DFT results

Within PET-OMat-S (machine-learned potential), Sr2AgAuBi2 (space group No. 187) is found to have a formation enthalpy of -0.7 eV per atom.
Ru2NiGe2Si (space group No. 156) was studied in PBEsol, where its ρ_calc equals 9.290 g/cm³, its average nearest-neighbor distance equals 2.497 angstrom, its cell parameter a equals 4.163 angstrom, its cell length c equals 5.171 angstrom and its average of the 14 shortest interatomic distances from the Ru site equals 2.736 angstrom.
Within WC, Pt3PdSi2 (space group No. 38) (ε_biax = +2% in the (010) plane) is found to have a near-Fermi-level density of states (DOS, window half-width ≈ 0.4 eV) of 0.189 states/eV per atom.
Al2O3 (space group No. 160) (+2.4% uniaxial deformation along [0001], cell otherwise fixed) was studied in PBE, where its strain-induced change in total energy equals 5.606 meV per atom and its applied uniaxial stress (σ > 0 for tension) equals 8.298 GPa.
Within revTPSS, SnSi2O6 (space group No. 5) (ε_biax = -2.4% in the (001) plane) is found to have a harmonic average of the effective mass of holes over crystal directions of 3.034 m₀, a strain-induced change in total energy of 4.580 meV per atom and a ⟨σ_∥⟩ (tension positive) of -1.425 GPa.
In experiments on Cu (Fm-3m), the volume is 11.58 Å³/atom (diffraction). hcp Cu was studied in PBE, where its average volume per atom equals 12 A^3/atom.
WVS4 (space group P-6m2) (+1% uniaxial strain along [1-100], other dimensions held) was studied in PBE, where its near-Fermi-level density of states (DOS, window half-width ≈ 0.2 eV) equals 0.273 states/eV per atom, its spin polarization P close to the Fermi level equals -44.76 % and its highest spin moment of any atom equals 0.819 Bohr magnetons.
Within PBE, ScIn3O6 (space group No. 164) is found to have a cell parameter a of 3.543 angstrom, a cell length c of 12.55 angstrom, a ρ_calc of 5.905 g/cm³ and an average nearest-neighbor distance of 2.143 angstrom.
Within r2SCAN, TlGaAs2 (space group P4/mmm) is found to have a calculated VBM–CBM gap of 0.0 eV.
Within TASK, NaMgAs (space group P4/nmm) (at 2 GPa) is found to have a calculated VBM–CBM gap of 3.0 eV.
Within LDA, Ga8P7As (space group No. 216) (ε_biax = +0.75% in the (111) plane) is found to have a calculated minimum direct band gap of 1.028 eV.
Measurements on unstrained CsCl (Pm-3m) find an electronic permittivity of 2.6 (square of refractive index). alpha-CsCl (space group Pm-3m) (+1.5% biaxial strain in the (110) plane, other dimensions held) was studied in PBE, where its minimum optical phonon frequency ω_min at the Γ point (imaginary modes negative) equals 63.90 cm^-1 and its mean high-frequency relative permittivity equals 2.690.
KNaBeF4 (space group P63) was studied in HSE06@PBE, where its calculated minimum direct band gap equals 8.540 eV.
MgPb (space group No. 123) (ε_biax = +2.4% in the (001) plane) was studied in PBE (remark: without LO-TO splitting), where its highest optical phonon frequency at Γ equals 141 cm^-1.
SiC (space group P63/mmc) was studied in rSCAN, where its near-Fermi-level density of states (DOS, window half-width ≈ 0.2 eV) equals 0.086 states/eV per atom.
CdNiS2 (space group No. 160) was studied in PW91, where its net magnetic moment μ equals 0.3 μB per atom.
TiTa2Nb2Ru5 (space group No. 123) (at a pressure of 7.5 GPa) was studied in LDA, where its near-Fermi-level density of states (DOS, window half-width ≈ 0.2 eV) equals 0.894 states/eV per atom.
Within r2SCAN, La3Sc (space group No. 44) (uniaxial [010] strain of -2.4%) is found to have a mean magnitude of the group velocity on the Fermi surface of 2.060 10⁵ m/s, a strain-induced change in total energy of 2.856 meV per atom and an applied uniaxial stress (σ > 0 for tension) of -1.042 GPa.
When ZrSiO4 (phase not stated) is measured, the band gap is 6.5 eV. Within PBE0, ZrSiO4 (space group No. 115) is found to have a calculated VBM–CBM gap of 4.6 eV.
delafossite LaCuO2 (space group No. 166) (ε_biax = -0.75% in the (0001) plane) was studied in HSE06+D3(BJ) (remark: doubtful: the step to a band edge, which was taken from another method's bands, may not hold here), where its calculated minimum direct band gap equals 4.210 eV.
Within LDA, Ga2TeSe (space group No. 156) (remark: doubtful: the gap is so narrow that the bands may be inverted) is found to have a harmonic average of the effective mass of holes over crystal directions of 0.096 m₀.
Within SevenNet-0 (machine-learned potential), CsRbGe2Br6 (space group No. 123) is found to have an average volume per atom of 34 A^3/atom.
HfTaTi2O8 (space group Cmmm) was studied in SevenNet-l3i5 (machine-learned potential) (remark: without LO-TO splitting), where its highest optical phonon frequency at Γ equals 690 cm^-1.
SrMgTi2O6 (space group No. 225) was studied in PBEsol, where its formation enthalpy equals -2.9 eV per atom.